When Al3Ga3N4P2 in Amm2 is calculated with PBE+D3(BJ), the average volume per atom is 14 Å^3/atom.
When Cd4 S1 Se2 Te1 in P3m1, No. 156 (+1% biaxial strain in the (0001) plane) is calculated with PET-OMAD-S (machine-learned potential), the average volume per atom is 29 Å^3/atom.
When lonsdaleite (C) in P63/mmc, No. 194 is calculated with PET-OMat-S (machine-learned potential), the average volume per atom is 6 Å^3/atom. Experiment gives C (P63/mmc) a volume of 5.56 Å³/atom (diffraction).
When Ge3 O9 Sn2 Zr1 in Cmmm, No. 65 is calculated with r2SCAN meta-GGA, the average volume per atom is 14 Å^3/atom.
When B4 Co1 Fe1 Pt2 in Pm, No. 6 (-1.6% biaxial strain in the (100) plane) is calculated with DFT-LDA, the average volume per atom is 9 Å^3/atom.
We ran optB88-vdW on HfZrTi2Te8 in P2/m and found that its average volume per atom is 30 Å^3/atom.
When Co1 Ru1 Ta4 in P4/mmm, No. 123 is calculated with SevenNet-0 (machine-learned potential), the average volume per atom is 18 Å^3/atom.
When wurtzite GaP in P63mc (-2.4% uniaxial strain along [0001]) is calculated with DFT (PBEsol), the average volume per atom is 20 Å^3/atom. Experimentally, unstrained GaP (F-43m) has a volume of 20.24 Å³/atom (diffraction).
We ran MACE-MPA-0+D3(BJ) (machine-learned potential) on Al2 O6 Sr1 Zr1 in I-42m, No. 121 and found that its average volume per atom is 10 Å^3/atom.
When Ag1 Li1 Y6 in P-6m2, No. 187 is calculated with PBE+SOC, the average volume per atom is 29 Å^3/atom.
When As2 Ba1 Mn2 in I4/mmm, No. 139 (spins ferromagnetic) is calculated with DFT (PBEsol), the average volume per atom is 20 Å^3/atom.
When 2H-WSe2 (+2% biaxial strain in the (0001) plane) is calculated with PBE+D3(BJ), the average volume per atom is 20 Å^3/atom. Experiment gives unstrained WSe2 (P63/mmc) a volume of 20.15 Å³/atom (diffraction).
When Al4 La1 in I4/mmm, No. 139 is calculated with RPBE, the average volume per atom is 22 Å^3/atom.
When luberoite (Pt5Se4) is calculated with GFN1-xTB (tight binding), the average volume per atom is 20 Å^3/atom. In the lab, it shows a volume of 18.35 Å³/atom (diffraction).
When Ag1 In2 Na1 S4 in C2/m, No. 12 (at 3 GPa) is calculated with PET-MAD-S 1.6+D3(BJ) (machine-learned potential), the average volume per atom is 19 Å^3/atom.
When zinc-blende InAs in F-43m, No. 216 (+1.5% uniaxial strain along [111]) is calculated with DFT (PBE), the average volume per atom is 30 Å^3/atom. When unstrained InAs (F-43m) is measured, the volume is 27.79 Å³/atom (diffraction).
When face-centered cubic Al is calculated with PET-MAD-S 1.6 (machine-learned potential), the average volume per atom is 16 Å^3/atom. Measurements on Al (Fm-3m) find a volume of 16.41 Å³/atom (diffraction).
We ran DFT-LDA on hcp Re in P63/mmc (-0.75% biaxial strain in the (0001) plane) and found that its average volume per atom is 14 Å^3/atom. As measured, unstrained Re (P63/mmc) has a volume of 14.71 Å³/atom (diffraction).
We ran vdW-DF-cx on Sc5Al2P7 in C2/m (+1% biaxial strain in the (010) plane) and found that its average volume per atom is 18 Å^3/atom.
When ordered Ge0.5Si0.5O2 in Ima2, No. 46 is calculated with MACE-MPA-0 (machine-learned potential), the average volume per atom is 21 Å^3/atom.
When LiNbO3-type ZnSnO3 in R3c, No. 161 (-2% uniaxial strain along [11-20]) is calculated with rigid-ion Morse (force field), the average volume per atom is 11 Å^3/atom.
We ran DFT (PBEsol) on CaMgSi in P4/nmm and found that its average volume per atom is 23 Å^3/atom. Experimentally, CaMgSi (Pnma) has a volume of 22.68 Å³/atom (100 K, diffraction).
We ran PET-MAD-S 1.6 (machine-learned potential) on Mo1 N2 Nb1 in Cm, No. 8 and found that its average volume per atom is 10 Å^3/atom.
When Hf1 O4 Sn1 in Cmmm, No. 65 is calculated with DFT (PBEsol) (remark: doubtful), the average volume per atom is 12 Å^3/atom.